At the sX-LDA level, K$_{5}$PtAgO$_{2}$ (space group P4/mmm) shows a calculated smallest direct gap of 0.788 eV. According to B3PW91, C$_{18}$H$_{22}$N$_{2}$O$_{4}$ (space group P$\bar{1}$) has a calculated smallest direct gap of 5.771 eV. According to r2SCAN+rVV10, CSe (space group Pnma) has a calculated smallest direct gap of 2.646 eV. At the vdW-DF2 level, CaCdO$_{2}$ (space group P4/mmm) shows a calculated smallest direct gap of 0.878 eV. Measurements on Cd0.5Ca0.5O (alloy, Fm-3m) find an optical gap of 2.83 eV. According to DSH, AsS (space group C2/c) (at 6 GPa) has a calculated smallest direct gap of 1.860 eV. According to DD-RSH-CAM, Si$_{2}$H$_{12}$B$_{2}$N$_{2}$ (space group P2$_{1}$/c) has a calculated smallest direct gap of 6.970 eV. At the CAM-B3LYP level, In$_{2}$S$_{3}$ (space group Cc) ([010] axis strained by -4.5%, remaining dimensions unchanged) shows a calculated smallest direct gap of 5.428 eV. When unstrained In2S3 (β, I41/amd) is measured, the smallest direct gap is 2.03 eV (300 K, optical). At the WC level, CaTiCl$_{6}$ (space group R$\bar{3}$) shows a calculated smallest direct gap of 2.194 eV. At the M06-SX level, Rb2ZnCdAs2 (space group P-4m2) (on the lattice of Cs2ZnCdAs2) shows a calculated smallest direct gap of 0.335 eV. At the r2SCAN meta-GGA level, PbMg2Zn2SeTe4 (space group Cm) (on the lattice of HgMg2Zn2SeTe4) shows a calculated smallest direct gap of 1.263 eV. At the HSE12s level, InSbO$_{4}$ (space group Cmmm) shows a calculated smallest direct gap of 2.833 eV. At the HSEsol level, Si$_{2}$CP$_{4}$ (space group Aea2) shows a calculated smallest direct gap of 1.194 eV. According to HSE06 hybrid DFT, LiZrPtGa (space group F$\bar{4}$3m) has a calculated smallest direct gap of 2.370 eV, a hole mass (harmonic mean over directions) of 0.675 m_e and a median energy of the optical transitions of 3.868 eV. According to N12, Ga$_{3}$AlBN$_{5}$ (space group R3m) has a calculated smallest direct gap of 2.856 eV. According to HSE06 hybrid DFT, RbK₂Tl₃I₆ (space group C2/m) has a calculated smallest direct gap of 3.847 eV and a hole mass (harmonic mean over directions) of 1.201 m_e. According to B3LYP, Ag$_{2}$CdSiS$_{2}$Se$_{2}$ (space group C2) ([010] axis strained by +1.6%, remaining dimensions unchanged) has a calculated smallest direct gap of 2.090 eV.